Computed values

ZrS3 [P21/m], -0.75% uniaxial strain along [001] by HSE06+D3 -> volume 21.0 Å³/atom
GaInNb₆ [No. 200] by PBEsol -> volume 17.5 Å³/atom
GePdTi [No. 189], uniaxial strain ∥ [0001]: +2.4% by HSE06 -> volume 15.5 Å³/atom; vs measured: unstrained GePdTi (P-62m): volume 15.52 Å³/atom (293 K, diffraction)
Sr3NiO4 [Pm-3m] by PBEsol (remark: not the ground state) -> volume 15.1 Å³/atom
Cu₅Ir [No. 155] by PET-MAD-S 1.6 (machine-learned potential) -> volume 12.1 Å³/atom
UPd2Si2 [I4/mmm], +2.4% biaxial strain in the (001) plane by MS1 -> volume 16.7 Å³/atom; vs measured: unstrained UPd2Si2 (I4/mmm): volume 17.67 Å³/atom (diffraction)
scheelite-type lead tungsten oxide [No. 88] by PBEsol -> volume 14.8 Å³/atom; vs measured: volume 14.91 Å³/atom (diffraction)
As₄B₂In₃Sb [No. 44], uniaxial strain ∥ [100]: -2.4% by PBEsol -> volume 22.4 Å³/atom
HfNbS₄ [No. 164], uniaxial strain ∥ [11̄00]: +1.6% by rVV10 -> volume 21.5 Å³/atom
La₂O₆PtZn [No. 12] by PBEsol -> volume 12.4 Å³/atom
Mn₂S₃ (dimanganese trisulfide) [No. 167], P = 1.5 GPa by MACE-MPA-0 (machine-learned potential) -> volume 15.5 Å³/atom
Sn₄Te₁₀V [No. 164], uniaxial strain ∥ [112̄0]: -3% by rVV10 -> volume 31.8 Å³/atom
GeNb₃O₆ [No. 182] by SevenNet-l3i5 (machine-learned potential) -> volume 13.9 Å³/atom
AlMgZr₆ [No. 38] by r2SCAN -> volume 21.7 Å³/atom
Ca4Ti3O10 [I4/mmm], at 10 GPa by PBEsol -> volume 11.1 Å³/atom
AlO₃Ti [No. 160] by rSCAN -> volume 10.2 Å³/atom
fcc argon [No. 225] by PET-MAD-S 1.6+D3(BJ) (machine-learned potential) -> volume 37.2 Å³/atom
Tl₂SnCl₆ (thallium hexachlorostannate) [No. 225], (001) plane strained biaxially by +0.75% by PBEsol -> volume 26.9 Å³/atom; vs measured: unstrained Tl2SnCl6 (Fm-3m): volume 27.53 Å³/atom (diffraction)
Ba₂In₇Sn [No. 115], uniaxial strain ∥ [110]: -1% by r2SCAN -> volume 30.5 Å³/atom
Hf₃Pt [No. 63] by PET-OMat-S (machine-learned potential) -> volume 20.7 Å³/atom
Ti6ZnBi2 [P-62m] by r2SCAN -> volume 18.9 Å³/atom
Cd₃Pb₂SeTe₄ [No. 107], P = 3 GPa by SOGGA11 -> volume 27.7 Å³/atom
B₃Co₆GeHf₃Si₂ [No. 42], (001) plane strained biaxially by -0.75% by r2SCAN+rVV10+SOC -> volume 11.5 Å³/atom
MgScZn [P4/nmm] by PET-OMat-S (machine-learned potential) -> volume 20.2 Å³/atom